{"compound": "SrTiNi2Sb2 (11-20)", "space_group": "R3m", "system": "6.5 Å thick layer", "method": "DFT-PBE", "E_vac − E_CBM [eV]": 3.71}
{"compound": "SrBi2O6 (11-20)", "space_group": "P-31m", "system": "8.4 Å thick layer", "method": "DFT-PBEsol", "E_vac − E_CBM [eV]": 6.11}
{"compound": "NaCl-type LiH (110)", "system": "14.1 Å thick layer", "method": "LAK", "E_vac − E_CBM [eV]": 0.89}
{"compound": "Sn2SSe (100)", "space_group": "Pmn2_1", "system": "4.1 Å thick layer", "method": "DFT-HSE06", "E_vac − E_CBM [eV]": 3.88}
{"compound": "Ge2SeS", "system": "nanosheet", "method": "DFT-HSE06", "E_vac − E_CBM [eV]": 3.08}
{"compound": "InBP2", "space_group": "R3m", "system": "(11-20) surface, 5.5 Å film", "method": "revPBE+D3(BJ)", "E_vac − E_CBM [eV]": 4.00}
{"compound": "demicheleite-(I) (BiSI)", "space_group": "Pnma", "system": "(010) surface, 6.2 Å film", "method": "DFT-PBEsol", "E_vac − E_CBM [eV]": 4.12, "measured": "BiSI (Pnma): electron affinity 4.3 eV (film, nanostructure, UPS ionisation energy minus optical gap)"}
{"compound": "ScTlSe2", "space_group": "R-3m", "system": "(11-20) surface, 3.9 Å film", "method": "DFT-PBE", "E_vac − E_CBM [eV]": 3.33}
{"compound": "GaAlO3", "system": "nanosheet", "method": "AM05", "remark": "doubtful", "E_vac − E_CBM [eV]": 6.91}
{"compound": "GeSiO4 (110)", "space_group": "C222_1", "system": "15.0 Å thick layer", "method": "DFT (LDA)", "E_vac − E_CBM [eV]": 4.33}
{"compound": "Bi2SeTe2", "space_group": "R3m", "system": "nanosheet, 1 monolayer", "method": "DFT-HSE06", "remark": "doubtful", "E_vac − E_CBM [eV]": 4.66}
{"compound": "NaCl", "system": "(001) film, about 14 Å thick, with K for the outermost Na", "method": "DFT-PBEsol", "E_vac − E_CBM [eV]": 0.82}
{"compound": "Sb2SSeTe", "space_group": "Pm", "system": "nanosheet, 1 monolayer", "method": "PBEsol+D3(BJ)", "remark": "doubtful", "E_vac − E_CBM [eV]": 4.40}
{"compound": "wurtzite InN (10-10)", "system": "12.3 Å thick layer", "method": "DFT-PBEsol", "E_vac − E_CBM [eV]": 4.98, "measured": "InN (P63mc): electron affinity 5.7 eV"}
{"compound": "InSbSe3", "space_group": "R3m", "system": "nanosheet, 1 monolayer", "method": "HSE06@PBE", "remark": "doubtful", "E_vac − E_CBM [eV]": 4.37}
{"compound": "ZnCd2Se2Te (11-20)", "space_group": "P3m1", "system": "6.6 Å thick layer", "method": "DFT-r2SCAN", "E_vac − E_CBM [eV]": 3.83}
{"compound": "InGa2P3", "space_group": "Cmc21", "system": "(110) surface, 7.8 Å film", "method": "PBEsol+D3", "E_vac − E_CBM [eV]": 3.66}
{"compound": "AlN", "system": "(110) film, about 11 Å thick", "method": "DFT-PBE", "E_vac − E_CBM [eV]": 2.96}
{"compound": "hexagonal GaN (10-10)", "system": "11.2 Å thick layer", "method": "PBE+D4", "E_vac − E_CBM [eV]": 4.20, "measured": "electron affinity 4.06 eV ((10-10) face, scanning tunnelling spectroscopy in vacuum)"}
{"compound": "Sn2Ge6S3Se5", "space_group": "Pm", "system": "nanosheet, 1 monolayer", "method": "rSCAN", "E_vac − E_CBM [eV]": 3.63}
{"compound": "CdGeBr2Cl4", "system": "sheet", "method": "DFT-PBE", "E_vac − E_CBM [eV]": 5.05}
{"compound": "Ag2TaNbO6 (11-20)", "space_group": "R-3", "system": "8.2 Å thick layer", "method": "DFT-PBEsol", "E_vac − E_CBM [eV]": 4.33}
{"compound": "RbNaClI", "space_group": "P4mm", "system": "(110) surface, 6.5 Å film", "method": "HSE06@PBE", "E_vac − E_CBM [eV]": 1.64}
{"compound": "YNbO4", "space_group": "P21", "system": "(100) surface, 5.2 Å film", "method": "DFT-PBE", "E_vac − E_CBM [eV]": 3.94}
{"compound": "SiS2", "space_group": "P21/c", "system": "sheet, 1 layer", "method": "PBE+D3(BJ)", "E_vac − E_CBM [eV]": 3.20}
{"compound": "HfWO4 (100)", "space_group": "P2_1", "system": "9.8 Å thick layer", "method": "rSCAN", "E_vac − E_CBM [eV]": 4.36}
{"compound": "LiInSe2 (010)", "space_group": "Pna2_1", "system": "4.3 Å thick layer", "method": "r2SCAN+rVV10", "E_vac − E_CBM [eV]": 3.85}
{"compound": "SnGe (10-10)", "space_group": "P6_3mc", "system": "H-passivated thin film, t = 3.7 Å", "method": "DFT-PBEsol", "E_vac − E_CBM [eV]": 3.53}
{"compound": "SrZn2As2", "space_group": "P-3m1", "system": "(11-20) surface, 8.5 Å film", "method": "optB88-vdW", "E_vac − E_CBM [eV]": 3.04}
{"compound": "HfTiO4 (010)", "space_group": "P2_12_12", "system": "5.1 Å thick layer", "method": "revPBE", "E_vac − E_CBM [eV]": 3.38}
{"compound": "CeZrO2S2", "space_group": "R3m", "system": "nanosheet, 1 monolayer", "method": "DFT-PBE", "remark": "doubtful", "E_vac − E_CBM [eV]": 6.93}
{"compound": "ε-GaSe", "system": "nanosheet, 3-layer", "method": "PBE0@PBE", "E_vac − E_CBM [eV]": 3.43, "measured": "GaSe (phase not stated): electron affinity 3.35 eV"}